LaYbO3 (Pnma): theory against experiment

### Static dielectric constant
| source | value | notes |
|---|---|---|
| measured | 26 | polycrystal, 97% dense, 295 K, microwave |
| r2SCAN and HSE06 | 29.6 | calculated |